Computed values

* AlB₃P₄ (P-43m, no. 215): SevenNet-l3i5+D3(BJ) (machine-learned potential) mean atomic volume 13 A^3/atom
* ordered Cd₀.₂Mg₀.₈O (I-4m2, no. 119), N_{O} (site 3 of 3), 20% N doping: r²SCAN lattice constant a 3.237 angstrom, c 24.82 angstrom, average distance from the impurity site to the 4 nearest atoms 2.100 angstrom, per-atom volume change ΔV/V0 2.784 %
* Nb2WMoS8 (Pmm2): r²SCAN+D3(BJ) D(E) averaged from about 0.4 eV below to about 0.4 eV above EF 0.460 states/eV per atom
* monoclinic indium(II) selenide, 2D sheet, thickness of 4 layers: HSE06@PBE calculated band-gap energy 1.8 eV; vs measured: InSe (gamma, layered, R3m): optical gap 1.9 eV (few layers, 2 layers, photoluminescence)
* GeSiN₂O (P2₁, no. 4), (1 0 0)-oriented surface, 14.4 Å slab: HSEsol valence band maximum below the vacuum level 7.7 eV
* Mn3Sn (P63/mmc): GGA-PBEsol max. atomic spin moment ms 1.733 Bohr magnetons; vs measured: ordered moment 3 μB (hexagonal, AB-stacked breathing kagome, for Mn, neutron diffraction)
* Mo₂Re (Fmmm, no. 69), (0 0 1)-oriented surface, 13.2 Å slab: GGA-PBE γ_surf 3.0 J m⁻²
* TlInP₂S₇ (C2, no. 5), Ge_{P}, 16.7% Ge doping: GGA-PBE lattice constant a 8.988 angstrom, unit-cell parameter b 10.10 angstrom, c 6.887 angstrom, average distance from the impurity site to the 4 nearest atoms 2.246 angstrom, per-atom volume change ΔV/V0 0.175 %
* ordered Mg₀.₈Zn₀.₂O (C2/m, no. 12): GGA-PBEsol minimum atomic pair distance r_min 2.094 angstrom
* Ge3BrI5 (P3m1), neutral I vacancy (site 2 of 5), 36-atom cell: DFT-LDA calculated largest energy gap near the Fermi level 0.899 eV, calculated E_gap (HOMO-LUMO) 0.099 eV
* Si₂N₂O (disilicon dinitride oxide), thin (010)-oriented layer, ca. 8 Å thick, outermost nitrogen exchanged for phosphorus: PBE+D3 valence band maximum below the vacuum level 5.5 eV
* Zn3CdO4 (Pm-3m): GGA-PBE compression modulus 152 GPa
* monoclinic InGaO3 (C2/m), (100) surface, 12.7 Å film: GGA-PBEsol calculated smallest valence-to-conduction band gap at the same k-point 1.826 eV; vs measured: bulk InGaO3 (β-Ga2O3 type, C2/m): band gap 3.3 eV (approximate)
* Cu4Br3Cl (P-43m): GGA-PBEsol ΔHf -0.4 eV/atom
* Pd₇Se₂ (P2₁/c, no. 14), (0 1 0)-oriented surface, 8.0 Å slab: DFT-LDA (remark: doubtful: it includes the strain energy of another functional's geometry) γ_surf 1.4 J m⁻²
* Th₂Al, thin (101)-oriented layer, ca. 11 Å thick, outermost thorium exchanged for scandium: r²SCAN+SOC calculated band-gap energy 0.0 eV
* HfVS₄, 2D sheet: r²SCAN+rVV10 D(E) averaged from about 0.4 eV below to about 0.4 eV above EF 0.362 states/eV per atom, spin polarization around the Fermi energy 92.62 %, max. atomic spin moment ms 1.210 Bohr magnetons
* zinc-blende aluminium antimonide: PBE0@PBE calculated band-gap energy 2.4 eV; vs measured: band gap 1.65 eV (300 K)
* CuPt-ordered GaP₀.₅As₀.₅ (R3m, no. 160), (11-20)-oriented surface, 5.9 Å slab: HSE06@PBE valence band maximum below the vacuum level 5.5 eV
* InSb3Te6, Cl substituting for Te (site 5 of 6) in a sheet, 1 in 12: GGA-PBEsol lattice constant a 4.219 angstrom, unit-cell parameter b 7.313 angstrom, height difference Δz between the highest and lowest atoms 7.401 angstrom, average distance from the impurity site to the 3 nearest atoms 2.901 angstrom, ΔA_atom/A_atom -0.226 %
* HfS₃ (hafnium trisulphide) (P2₁/m, no. 11): r²SCAN+D3(BJ) average layer spacing d_avg 8.876 angstrom
* Mg₂GeSiO₆ (R3, no. 146): WC electron effective mass 0.39 m_0
* monoclinic hafnium dioxide (P2₁/c, no. 14), N_{O} (4-fold site), 6.25% N doping: GGA-PBEsol net μ_spin per cell 0.999 Bohr magnetons, max. atomic spin moment ms 0.411 Bohr magnetons
* Nb₂MoCN₂ (P-6m2, no. 187), In_{Mo}, 1 out of 4: GGA-PBEsol D(E) averaged from about 0.4 eV below to about 0.4 eV above EF 0.378 states/eV per atom
* HfVO₄ (Cmmm, no. 65), Ta_{Hf}, 1 out of 4: GGA-PBEsol lattice constant a 6.547 angstrom, unit-cell parameter b 6.555 angstrom, c 3.064 angstrom, average distance from the impurity site to the 6 nearest atoms 1.980 angstrom, per-atom volume change ΔV/V0 -0.367 %
* In₄Ga₂P₃Sb₃ (C2, no. 5): GGA-PBEsol average nearest-neighbor distance around P (CN = 4) 2.509 angstrom
* α-tin(II) oxide (P4/nmm, no. 129): rev-vdW-DF2 ΔHf -1.5 eV/atom; vs measured: formation enthalpy -68.4 kcal/mol (single crystal, 298 K)
* CrTaN2 (Cm): HSE (remark: not the ground state) net magnetization 0.8 μB per atom
* ordered Cd₀.₈Zn₀.₂Te (Cm, no. 8), Br_{Te} (site 5 of 5), 1 out of 15: GGA-PBEsol lattice constant a 7.872 angstrom, unit-cell parameter b 4.534 angstrom, c 18.73 angstrom, average distance from the impurity site to the 4 nearest atoms 2.838 angstrom, per-atom volume change ΔV/V0 0.502 %
* TiSn₂Se₆ (C2/m, no. 12), 2D sheet, 1L: PBE+D3(BJ) vacuum work function 5.6 eV
* KAlMo₂O₈ (potassium aluminium molybdate) (P-3m1, no. 164), (10-10)-oriented surface, 4.9 Å slab: GGA-PBE mean nearest-neighbour distance 1.804 angstrom, film thickness (nucleus to nucleus) 6.904 angstrom, minimum atomic pair distance r_min 1.680 angstrom
* Cd2SeS (P4/mmm): MACE-MPA-0 (machine-learned potential) mean atomic volume 22 A^3/atom